{"compound": "CaCdOS", "space_group": "No. 186", "system": "+1.5% uniaxial strain along [0001]", "method": "SCAN", "volume [Å³/atom]": 19.6}
{"compound": "Zr2MnIr2NiAl2", "space_group": "Fmm2", "method": "MACE-MPA-0 (machine-learned potential)", "volume [Å³/atom]": 15.3}
{"compound": "BaPbUCoO6", "space_group": "No. 129", "method": "DFT (PBEsol)", "volume [Å³/atom]": 14.4}
{"compound": "HfCo2NiSi5", "space_group": "No. 156", "system": "+1.6% uniaxial strain along [0001]", "method": "DFT (PBEsol)", "volume [Å³/atom]": 13.8}
{"compound": "Bi2Se2Te", "space_group": "No. 160", "system": "+2% biaxial strain in the (0001) plane", "method": "HSE06+D3", "volume [Å³/atom]": 31.3, "experiment": "unstrained Bi2Se2Te (R-3m): volume 29.43 Å³/atom (diffraction)"}
{"compound": "SiF4", "space_group": "C2/c", "method": "rVV10", "volume [Å³/atom]": 13.9, "experiment": "SiF4 (I-43m): volume 15.83 Å³/atom (diffraction)"}
{"compound": "NaSrHgBi", "space_group": "No. 216", "system": "-4.5% biaxial strain in the (001) plane", "method": "DFT (PBEsol)", "volume [Å³/atom]": 27.8}
{"compound": "In3GaTeSe2S", "space_group": "P2/m", "method": "MACE-MPA-0+D3(BJ) (machine-learned potential)", "volume [Å³/atom]": 29.4}
{"compound": "TaOBr3 (tantalum oxytribromide)", "space_group": "No. 39", "method": "HSE06+D3", "volume [Å³/atom]": 35.9}
{"compound": "Co2Se3", "space_group": "P21/m", "system": "+0.5% uniaxial strain along [001]", "method": "DFT (PBEsol)", "volume [Å³/atom]": 16.3}
{"compound": "ordered Zn0.25Cd0.5Hg0.25S", "space_group": "No. 121", "method": "hybrid DFT (HSE06)", "volume [Å³/atom]": 24.1}
{"compound": "Sr5Ga5Si", "space_group": "P-6m2", "method": "PET-MAD-S 1.6 (machine-learned potential)", "volume [Å³/atom]": 26.6}
{"compound": "CaPd2SiP", "space_group": "I4mm", "method": "DFT (r2SCAN)", "volume [Å³/atom]": 17.0}
{"compound": "ordered TiSe1.5Te0.5", "space_group": "No. 160", "method": "r2SCAN+rVV10", "volume [Å³/atom]": 23.6}
{"compound": "Ni2AuTe6", "space_group": "No. 162", "method": "DFT (PBEsol)", "volume [Å³/atom]": 23.2}
{"compound": "hcp tin", "method": "DFT (PBEsol)", "volume [Å³/atom]": 26.2, "experiment": "Sn (I41/amd): volume 27.06 Å³/atom (298 K, diffraction)"}